O6PbSc2Ti (R32), at 6 GPa; r2SCAN+rVV10; volume per atom: 12.1 A^3/atom
AlF7NiTl2 (Imma); PBE+U; volume per atom: 15.1 A^3/atom
GeSi2 (Imm2), +0.8% biaxial strain in the (001) plane; DFT (PBE); calculated direct gap Eg,dir: 1.024 eV
Ge11Sn (P3m1); GFN1-xTB (tight binding) (remark: without LO-TO splitting); maximum zone-center phonon frequency (no LO-TO splitting): 247 cm^-1
AgSbS2 (R3m); HSE06 hybrid DFT; calculated direct gap Eg,dir: 1.887 eV; vs experiment: AgSbS2 (miargyrite, monoclinic, Cc): band gap 1.72 eV (powder, diffuse reflectance spectroscopy)
AsBaMnP (I4/mmm); DFT (PBEsol); largest local magnetic moment (spin contribution): 2.814 μ_B
Cu2SSe (P-6m2), at 4 GPa; DFT-LDA; volume per atom: 14.6 A^3/atom
GaInO6Sc2 (R3); AM05 (remark: doubtful); harmonic average of the effective mass of holes over crystal directions: 1.455 m_0